Computed values

hexagonal ordered MnSe0.5Te0.5 in P-6m2, hexagonal by PET-OMat-S (machine-learned potential) => bulk modulus 31 GPa
zinc-blende AlSb by PET-OMat-S (machine-learned potential) => bulk modulus 49 GPa [experimental value: bulk modulus = 58 GPa (zincblende)]
C49 HfSi2 in Cmcm, orthorhombic by MACE-MPA-0 (machine-learned potential) => bulk modulus 153 GPa
hexagonal Y3GeF5 in P-62m, hexagonal by PET-MAD-S 1.6 (machine-learned potential) => bulk modulus 65 GPa
tetragonal tantalum molybdenum oxide TaMoO4 in P-42_1m, tetragonal by PET-OMat-S (machine-learned potential) (remark: doubtful: it relaxed to a cell whose proportions differ from the given one's by over 8%) => bulk modulus 204 GPa
monoclinic scandium indium aluminum nitride Sc2InAlN4 in P2/m, monoclinic by LDA => bulk modulus 224 GPa
trigonal ordered ZnS0.75Se0.25 in P3m1, trigonal by PBEsol => bulk modulus 74 GPa
tetragonal ordered CdSe0.25Te0.75 in P-4m2, tetragonal by MACE-MPA-0 (machine-learned potential) => bulk modulus 34 GPa
zinc-blende CuO by MACE-MPA-0 (machine-learned potential) => bulk modulus 136 GPa
tetragonal vanadium chromium nitride VCrN2 in P4/mmm, tetragonal by SevenNet-l3i5 (machine-learned potential) => bulk modulus 281 GPa
tetragonal intermetallic Fe4Co3Ni in P4/mmm, tetragonal by EAM (force field) => bulk modulus 172 GPa
monoclinic In5P2AsN2 in Cm, monoclinic by PET-OMAD-S (machine-learned potential) => bulk modulus 80 GPa
tetragonal zinc selenide ZnSe in P4/nmm, tetragonal by PBE+D3(BJ) => bulk modulus 30 GPa [experimental value: ZnSe (F-43m): bulk modulus = 62.4 GPa]
wurtzite CdO in P6_3mc, hexagonal by PET-OMAD-S (machine-learned potential) => bulk modulus 102 GPa [experimental value: CdO (Fm-3m): bulk modulus = 140 GPa]
orthorhombic indium gallium nitride In5GaN6 in Pmm2, orthorhombic by r²SCAN => bulk modulus 145 GPa
cubic potassium lanthanum tin oxide KLaSn2O6 in Fm-3m, cubic by r²SCAN => bulk modulus 173 GPa